First-principles data

According to DFT-PBEsol, C<sub>4</sub>HfSr [C2/m] has a volume of 13 Å³/atom.
At the PBE+D3(BJ) level, Ga<sub>7</sub>InSSe<sub>7</sub> [P3m1] shows a volume of 25 Å³/atom.
At the DFT-PBEsol level, SnSi3C4 [P3m1] shows a volume of 12 Å³/atom.
According to DFT-PBEsol, smithsonite (ZnCO3) [R-3c] (at 20 GPa) has a volume of 8 Å³/atom. Measurements on ZnCO3 (R-3c) at ambient pressure find a volume of 9.39 Å³/atom (diffraction).
At the DFT (LDA) level, CuNiRu<sub>2</sub> [Cm] shows a volume of 12 Å³/atom.
At the PET-OMat-S (machine-learned potential) level, RuNiGe4 [R-3m] shows a volume of 17 Å³/atom.
At the DFT (r2SCAN) level, η-AuSn<sub>4</sub> [Ccce] shows a volume of 26 Å³/atom. In experiments on AuSn4 (Aea2), the volume is 24.84 Å³/atom (diffraction).
At the DFT-PBEsol level, TiTaRuCo5 [Pmm2] (+1% biaxial strain in the (100) plane) shows a volume of 12 Å³/atom.
At the DFT (LDA) level, AgCl<sub>2</sub>Na [R-3m] shows a volume of 20 Å³/atom.
At the SevenNet-l3i5 (machine-learned potential) level, AlN<sub>2</sub>Sc [R3m] (at 1.5 GPa) shows a volume of 13 Å³/atom.
At the DFT-PBEsol level, Pd4SiGe [P-6m2] (at 6 GPa) shows a volume of 14 Å³/atom.
At the DFT (r2SCAN) level, AlLu<sub>2</sub>O<sub>6</sub>Sc [I4/m] (at 4 GPa) shows a volume of 11 Å³/atom.
At the MACE-MPA-0 (machine-learned potential) level, Br<sub>3</sub>Mg<sub>2</sub>PbSb [P4/mmm] shows a volume of 31 Å³/atom.
According to PET-OMAD-S (machine-learned potential), Ga3B3As2Sb4 [Cm] has a volume of 21 Å³/atom.
At the PET-OMat-S (machine-learned potential) level, W2Co2CuAl3 [Pmmm] (remark: doubtful: it relaxed to a cell whose proportions differ from the given one's by over 8%) shows a volume of 13 Å³/atom.
At the DFT-PBEsol level, CeAl4 [I4/mmm] shows a volume of 20 Å³/atom.